At the optB88-vdW level, CdCl2-type Cl2Co shows a formation energy from the elements of -0.8 eV atom⁻¹. Experimentally, it has a formation enthalpy of -313 kJ/mol (CdCl2 type). At the PBE0 level, cubic Laves phase Co2Ta shows a V/N of 14 Å^3/atom. As measured, Co2Ta (Fd-3m) has a volume of 12.59 Å³/atom (diffraction).